Calculated properties

GaAl3N4 [P-4m2], -2.4% biaxial strain in the (110) plane by PBEsol → atomic volume 10.4 Å³ per atom
monoclinic SnSSe [Cc] by PBE+D3 (remark: doubtful: it relaxed to a cell whose proportions differ from the given one's by over 8%) → atomic volume 29.5 Å³ per atom
trigonal AuSbPF [P3m1] by PBE+D3(BJ) → atomic volume 20.9 Å³ per atom
monoclinic HfWTi2Si4 [Pm], (001) in-plane biaxial strain of +3% by PBEsol → atomic volume 15.3 Å³ per atom
trigonal SnSi4C5 [P3m1], ε_[1-100] = +3%, uniaxial by PBEsol → atomic volume 11.6 Å³ per atom
hexagonal W2Mo3N5 [P-6m2] by PET-MAD-S 1.6 (machine-learned potential) → atomic volume 10.1 Å³ per atom
HgZnTe2 [P3m1] by PBE → atomic volume 33.1 Å³ per atom
GaAlSe3 [R32] by LDA → atomic volume 20.5 Å³ per atom
orthorhombic Sr2InSbS6 [Pmm2] by PBEsol → atomic volume 25.9 Å³ per atom
orthorhombic ZrVSiGe [Pmm2] by PET-MAD-S 1.6 (machine-learned potential) → atomic volume 16.3 Å³ per atom
monoclinic MgSnO2 [P2_1/m] by PBE+D3(BJ) → atomic volume 15.7 Å³ per atom
Ta4OsFe2Ir [R-3m] by PBEsol → atomic volume 15.1 Å³ per atom
SnSiO4 [Cmmm] by SevenNet-l3i5 (machine-learned potential) → atomic volume 10.1 Å³ per atom
B2 HfCo [Pm-3m], at 4 GPa by PBEsol (remark: not the ground state) → atomic volume 14.7 Å³ per atom; vs experiment: HfCo (Pm-3m) at ambient pressure: volume 15.84 Å³/atom (diffraction)
tetragonal Ti2MoN3 [I4/mmm], 4 GPa by PET-MAD-S 1.6 (machine-learned potential) → atomic volume 9.5 Å³ per atom
monoclinic Sn4GeSi7 [Pm], (001) in-plane biaxial strain of -2% by PBEsol → atomic volume 23.8 Å³ per atom